We ran HISS on neutral Vac_Pd in a sheet of Cl₂Pd (36 atoms per supercell) (remark: doubtful) and found that its CBM depth below vacuum is 5.9 eV. We ran mBEEF on tetragonal ordered InP₀.₅As₀.₅ (space group P4/mmm) (remark: doubtful: it includes the strain energy of another functional's geometry) and found that its E_f is 0.0 eV/atom. We ran rMS-RPBEl on the (001) surface of BaAgI3 (space group C2/m) (15.2 Å film) and found that its CBM depth below vacuum is 2.1 eV. When orthorhombic CoRu₂Sc₃ (010) (space group Cmmm) (19.9 Å thick film) is calculated with DFT-r2SCAN, the mean nearest-neighbor separation is 2.702 Å, the vertical distance between the film's topmost and bottommost nuclei is 17.81 Å and the shortest interatomic distance is 2.672 Å. We ran DFT-HSE06 on cubic BiPtSe (space group P2₁3) and found that its mean density of states in a window of roughly ±0.4 eV centred on EF is 0.361 states/eV per atom. When orthorhombic CoPd₂ (space group Immm) is calculated with PET-OMat-S (machine-learned potential), the volume per atom is 14 Å^3/atom. When orthorhombic CaGa₂Ge₂Sr₂ (010) (space group Immm) (11.6 Å thick film) is calculated with DFT-PBEsol, the mean density of states in a window of roughly ±0.2 eV centred on EF is 0.415 states/eV per atom. We ran DFT-r2SCAN on cubic FeRh₂S₄ (space group Fd3̄m) and found that its spectral reflectance at 589 nm is 48.79 %, its refractive index n (λ = 589 nm) is 3.141, its extinction coefficient κ (λ = 589 nm) is 2.718, its refractive index n (λ = 193 nm) is 1.623 and its extinction coefficient κ (λ = 193 nm) is 1.657. When monoclinic S₂Se₂Sn₃TaTe₄ (space group Pm) is calculated with DFT-HSE06 (remark: doubtful: it includes the strain energy of another functional's geometry), the E_f is -0.3 eV/atom. When trigonal Cr₄Mo₃V₂ (space group P3̄m1) is calculated with DFT-r2SCAN, the mean density of states in a window of roughly ±0.2 eV centred on EF is 0.508 states/eV per atom. We ran DFT-r2SCAN on a neutral Ir vacancy in LaIrAl6 (space group P4/mmm) (32-atom cell) and found that its mean density of states in a window of roughly ±0.4 eV centred on EF is 0.300 states/eV per atom. When wolframite-type MgMoO₄ (010) (space group P2/c) (5.7 Å thick film) is calculated with HISS, the calculated direct gap Eg,dir is 5.522 eV. Experiment gives bulk MgMoO4 (C2/m) a band gap of 4.97 eV (single crystal, optical absorption edge). When Co_Fe (site 4 of 6) in tetragonal Fe₆MnNi₄Pt₃ (space group P4mm) (doped with 8.33% cobalt) is calculated with DFT-r2SCAN, the mean density of states in a window of roughly ±0.4 eV centred on EF is 0.641 states/eV per atom, the spin polarization ratio near the Fermi energy is -55.57 %, the net magnetic moment of the simulation cell (spin only) is 50.99 μB and the maximum spin magnetic moment on a single atom is 3.705 μB. When triclinic Ag₁₂Au₄FeMn (space group P1̄) is calculated with DFT-r2SCAN (remark: doubtful: it includes the strain energy of another functional's geometry), the E_f is 0.0 eV/atom. When a (100) slab of AgCaCuSi₂ (approximately 8 Å thick, with Cd on the outermost Ag sites) is calculated with DFT-HSE06, the calculated energy gap is 0.0 eV. We ran DFT-HSE06 on monoclinic MgSSe₅Zn₅ (space group Pm) and found that its calculated largest gap near EF is 2.554 eV and its calculated HOMO-LUMO gap is 2.554 eV. We ran PET-OMat-S (machine-learned potential) on orthorhombic RhSc₃ (100) (space group Pnma) (9.8 Å thick film) and found that its surface energy σ is 1.2 J/m². When AgScO2 (space group C2/m) is calculated with HISS, the calculated energy gap is 4.3 eV. As measured, AgScO2 (R-3m) has an optical gap of 3.8 eV (powder, diffuse reflectance). When tetragonal La₂Ni₂O₅ (space group P4₂/m) is calculated with r2SCAN+rVV10, the electron effective mass is 2.12 m0. We ran PBEsol+DMFT on Li substituting for Fe in Fe2B (space group I4/mcm) (1 in 16) and found that its largest paramagnetic-state d-shell local moment at long times is 0.946 μB and its instantaneous d-shell moment (maximum over sites) is 1.947 μB. When Bi_Sn in Cr3Si-type Mo₃Sn (1 in every 8 substituted) is calculated with DFT-PBEsol, the mean density of states in a window of roughly ±0.4 eV centred on EF is 0.587 states/eV per atom. When Nb3ZnIn2 (space group P4/mmm) is calculated with PET-OMat-S (machine-learned potential), the volume per atom is 19 Å^3/atom. When orthorhombic Au₄In₂SbSn (space group Pmm2) is calculated with PET-OMat-S (machine-learned potential), the E_f is -0.2 eV/atom. We ran DFT-HSE06 on Mo_Ir in L12 Ir₃Nb (1 in every 24 substituted) and found that its ΔE_sub is 1.3 eV. We ran DFT-PBEsol on a (101̄0) slab of Co₄FePt (approximately 10 Å thick, with Pd on the outermost Co sites) and found that its net spin moment is 1.4 μB per atom. When Pt_Si in FeB-type SiTi (space group Pnma) (1 in every 16 substituted) is calculated with MGGAC, the mean density of states in a window of roughly ±0.4 eV centred on EF is 0.470 states/eV per atom. We ran vdW-DF-cx on monoclinic Co₄Fe₄GeSi₃ (space group Pm) (remark: doubtful: it includes the strain energy of another functional's geometry) and found that its E_f is -0.3 eV/atom. When KFeAs (space group P4/nmm) is calculated with DFT (LDA) (remark: doubtful: it includes the strain energy of another functional's geometry), the E_f is -0.3 eV/atom. When orthorhombic AgCoF₄ (010) (space group Cmmm) (7.2 Å thick film) is calculated with r2SCAN+rVV10 (remark: not the ground state), the maximum spin magnetic moment on a single atom is 3.136 μB. When monoclinic Hf₃Pd₂Si₄ (space group C2/m) is calculated with PET-OMat-S (machine-learned potential), the elastic Debye temperature θD is 323.8 K. When the (111) surface of L12 TaRh3 (space group Pm-3m) (6.7 Å film) is calculated with DFT-PBEsol, the surface energy σ is 2.8 J/m². When the (11-20) surface of Mg2PbS3 (space group P-3m1) (7.6 Å film) is calculated with HLE17, the CBM depth below vacuum is 3.8 eV.